Computed values

crystal & symmetry & system & method & result & lab value \\
\hline
CuFe7C2 & P4/mmm & (001) in-plane biaxial strain of -1.5% & PET-OMat-S (machine-learned potential) & volume 10.5 Å³ per atom & - \\
WMo & Ama2 & - & PBEsol & density of states within about 0.2 eV of the Fermi level 0.497 states/eV per atom & - \\
Ti4CN3 & C2/m & ε = +1.6% along [100], all other strain components zero & PBEsol & density of states within about 0.2 eV of the Fermi level 0.360 states/eV per atom; energy relative to the unstrained cell 3.933 meV/atom; uniaxial stress, positive in tension 8.431 GPa & - \\
CdSnO3 & Cm & - & r2SCAN & mean electron mass 0.17 electron masses & - \\
anatase-type ZrO2 & I41/amd & - & PBEsol & energy of formation -3.50 eV per atom & ZrO2 (monoclinic, P21/c): formation enthalpy -1100 kJ/mol (298 K) \\
Na4TeO5 & P-1 & at a pressure of 4 GPa & PBE & volume 12.1 Å³ per atom & Na4TeO5 (P-1) at ambient pressure: volume 11.88 Å³/atom (diffraction) \\
NiPtAg6Cu8 & Pm & +2.4% biaxial strain in the (010) plane, other dimensions held & EAM (force field) & energy relative to the unstrained cell 12.53 meV/atom; mean in-plane stress, positive in tension 5.595 GPa & - \\
CuAu-I Al0.5Ga0.5As & - & (110) in-plane biaxial strain of +3% & SevenNet-0+D3(BJ) (machine-learned potential) & volume 23.4 Å³ per atom & - \\
HfSiCN & R3m & - & PET-OMat-S (machine-learned potential) & volume 10.3 Å³ per atom & - \\
ordered CdS0.2Se0.8 & R3m & (001) in-plane biaxial strain of +1% & rSCAN & volume 28.5 Å³ per atom & - \\
LiCdH2 & P4/mmm & at 10 GPa & r2SCAN & volume 10.1 Å³ per atom & - \\
defect chalcopyrite ZnGa2S4 & I-4 & - & PBE & calculated smallest direct gap 2.188 eV & - \\